Computed values

B1 PbTe, +2% [001] uniaxial strain, lateral dimensions fixed by GGA-PBE → energy difference ΔE with respect to the unstrained lattice 4.184 meV atom⁻¹, uniaxial stress (+ tensile, − compressive) 1.820 GPa
AlCuO<sub>2</sub> (I-42d) by PBE+D3(BJ) → mean atomic volume 11.0 Å³/atom [experiment: AlCuO2 (R-3m): volume 10.04 Å³/atom (diffraction)]
Ag2MnSn (Fm-3m) by GGA-PBEsol → magnetic moment per atom 1.04 μB per atom
TiO<sub>2</sub> (Fm-3m), keeping the HfO<sub>2</sub> lattice by HSE06 → theoretical band gap 2.38 eV [experiment: unstrained TiO2 (anatase, I41/amd): band gap 3.2 eV (bulk value)]
rutile MoO<sub>2</sub> (P4<sub>2</sub>/mnm) by GGA-PBE → magnetic moment per atom 0.65 μB per atom
SbTe<sub>3</sub> (R3m), under an applied pressure of 8 GPa by GGA-PBEsol → a 3.753 angstrom, c-axis lattice parameter 25.53 angstrom, crystal density 8.072 g cm⁻³, nearest-neighbor distance averaged over all atoms 3.001 angstrom, distance from antimony to the closest atom in its first coordination shell 2.962 angstrom, distance from antimony to the furthest atom in its first coordination sphere 2.998 angstrom
NiTaSi (F-43m) by LDA (VWN) → density of states within about 0.2 eV of the Fermi energy 0.730 states/eV per atom, mean carrier speed at the Fermi energy 3.825 10⁵ m/s
NbTi<sub>2</sub>YO<sub>8</sub> (I-4) by GGA-PBEsol → crystal density 5.221 g cm⁻³, nearest-neighbor distance averaged over all atoms 1.895 angstrom, a 4.939 angstrom, c-axis lattice parameter 10.57 angstrom, mean bond length between the Ti site and its 4 nearest neighbours 1.848 angstrom
CuGaPCl (I212121) by GGA-PBEsol → a 5.506 angstrom, b-axis lattice constant 5.630 angstrom, c-axis lattice parameter 10.38 angstrom, crystal density 4.123 g cm⁻³, nearest-neighbor distance averaged over all atoms 2.289 angstrom, distance from copper to the closest atom in its first coordination shell 2.200 angstrom
Cu<sub>2</sub>In (P6/mmm), keeping the LaCu<sub>2</sub> lattice by GGA-PBEsol → nearest-neighbor distance averaged over all atoms 2.680 angstrom, mean bond length between the In site and its 12 nearest neighbours 3.100 angstrom
In<sub>5</sub>P<sub>2</sub>As<sub>2</sub>Sb (Imm2), -1.5% (001) biaxial strain by GFN1-xTB (tight binding) → mean atomic volume 28.2 Å³/atom
In<sub>2</sub>Si<sub>2</sub>O<sub>7</sub> (C2/m), keeping the Y<sub>2</sub>Si<sub>2</sub>O<sub>7</sub> lattice by SCAN → theoretical band gap 2.67 eV
Cu<sub>6</sub>STe<sub>5</sub> (Pmm2), +1.5% (001) biaxial strain by PBE+D3(BJ) → density of states within about 0.4 eV of the Fermi energy 0.512 states/eV per atom, energy difference ΔE with respect to the unstrained lattice 1.960 meV atom⁻¹, half-trace of the in-plane stress tensor (compression negative) 0.906 GPa
Zr<sub>2</sub>SrBaO<sub>6</sub> (Fm-3m) by r2SCAN+rVV10 → theoretical band gap 3.81 eV
ordered In<sub>0.75</sub>Ga<sub>0.25</sub> (Cmmm), under an applied pressure of 4 GPa by r²SCAN (remark: without LO-TO splitting) → maximum zone-center phonon frequency (no LO-TO splitting) 144 cm^-1
ordered In₀.₅Al₀.₂₅Ga₀.₂₅N (Cm), biaxial ε∥ = +1%, (100) plane by PET-OMat-S (machine-learned potential) → mean atomic volume 13.7 Å³/atom
Cd₂SeSO₆ (Pm, monoclinic), lattice parameters set to Pb₂SeSO₆ values by HSE06@PBE → theoretical E<sub>g</sub> (direct) 3.785 eV
ordered Al<sub>2</sub>S<sub>1.5</sub>Se<sub>1.5</sub> (P2/m) by r2SCAN+D3(BJ) → mean bond length between the Al site and its 6 nearest neighbours 2.523 angstrom
GdGa3O6 (Cm) by rSCAN → magnetic moment per atom 0.70 μB per atom
Sb<sub>4</sub>PO<sub>4</sub>I (C2/m) by r2SCAN+rVV10 (remark: doubtful: the gap is so narrow that the bands may be crossed or inverted) → theoretical band gap 0.14 eV
ordered InP<sub>0.2</sub>As<sub>0.8</sub> (I-4), -3% [100] uniaxial strain, lateral dimensions fixed by PET-MAD-S 1.6+D3(BJ) (machine-learned potential) → energy difference ΔE with respect to the unstrained lattice 6.643 meV atom⁻¹, uniaxial stress (+ tensile, − compressive) -2.677 GPa
ordered CdS<sub>0.5</sub>Se<sub>0.5</sub> (P3m1), ordered, space group P3m1, 33% unlike pairs by GGA-PBEsol → heat of formation -0.60 eV/atom
Pt<sub>3</sub>S<sub>4</sub>Se<sub>2</sub> (P-3m1), -1.5% (0001) biaxial strain by rVV10 → energy difference ΔE with respect to the unstrained lattice 5.021 meV atom⁻¹, half-trace of the in-plane stress tensor (compression negative) -2.657 GPa
Cd<sub>2</sub>As<sub>2</sub>O<sub>7</sub> (C2/m), keeping the Cu<sub>2</sub>As<sub>2</sub>O<sub>7</sub> lattice by GGA-PBEsol → nearest-neighbor distance averaged over all atoms 1.738 angstrom, mean bond length between the Cd site and its 4 nearest neighbours 2.083 angstrom